{"formula": "Zn2CrP2O9", "sg": "C2", "xc": "PBE+U", "volume [Å³ per atom]": 13.4}
{"formula": "Zr2SrBaO6", "sg": "#123", "xc": "DFT (PBEsol)", "volume [Å³ per atom]": 14.4}
{"formula": "SiGe", "sg": "#156", "case": "-0.75% uniaxial strain along [0001]", "xc": "DFT (PBEsol)", "volume [Å³ per atom]": 21.3}
{"formula": "Ag2ReCl6", "sg": "#148", "case": "-2.4% biaxial strain in the (0001) plane", "xc": "rev-vdW-DF2", "volume [Å³ per atom]": 22.2, "lab value": "unstrained Ag2ReCl6 (R-3): volume = 23.19 Å³/atom (293 K, diffraction)"}
{"formula": "hexagonal boron nitride", "case": "+0.5% biaxial strain in the (0001) plane", "xc": "optB88-vdW", "volume [Å³ per atom]": 9.1, "lab value": "unstrained BN (P63/mmc): volume = 9.04 Å³/atom (diffraction)"}
{"formula": "Ta2WGe6", "sg": "C222", "case": "-1.5% uniaxial strain along [100]", "xc": "DFT (PBE)", "volume [Å³ per atom]": 16.0}
{"formula": "zinc monoselenide", "case": "+1.2% biaxial strain in the (001) plane", "xc": "PET-MAD-S 1.6 (machine-learned potential)", "volume [Å³ per atom]": 23.0, "lab value": "unstrained ZnSe (F-43m): volume = 22.76 Å³/atom (diffraction)"}
{"formula": "TiAl", "sg": "P-6m2", "case": "+1% biaxial strain in the (0001) plane", "xc": "PET-OMat-S (machine-learned potential)", "volume [Å³ per atom]": 16.9}
{"formula": "WGeSi", "sg": "#63", "xc": "r2SCAN meta-GGA", "volume [Å³ per atom]": 14.2}
{"formula": "Cd4S3Se", "sg": "#156", "xc": "Stillinger-Weber (force field)", "volume [Å³ per atom]": 25.5}
{"formula": "hexagonal tungsten silicide", "xc": "DFT (PBEsol)", "volume [Å³ per atom]": 13.4, "lab value": "WSi2 (I4/mmm): volume = 13.48 Å³/atom (diffraction)"}
{"formula": "Cu5Ni4Co", "sg": "#187", "case": "at 10 GPa", "xc": "DFT (PBEsol)", "volume [Å³ per atom]": 10.3}
{"formula": "Ga3AlN2As2", "sg": "Cmm2", "case": "-1% biaxial strain in the (001) plane", "xc": "MACE-MPA-0 (machine-learned potential)", "remark": "doubtful: it relaxed to a cell whose proportions differ from the given one's by over 8%", "volume [Å³ per atom]": 16.4}
{"formula": "In3Sb", "sg": "#25", "xc": "DFT-LDA", "volume [Å³ per atom]": 25.3}
{"formula": "diamond cubic Si", "sg": "Fd-3m", "xc": "MACE-MPA-0 (machine-learned potential)", "volume [Å³ per atom]": 20.4, "lab value": "volume = 20.02 Å³/atom (298 K, diffraction)"}
{"formula": "Na2SrSiS4", "sg": "I-42m", "xc": "DFT (PBEsol)", "volume [Å³ per atom]": 23.0}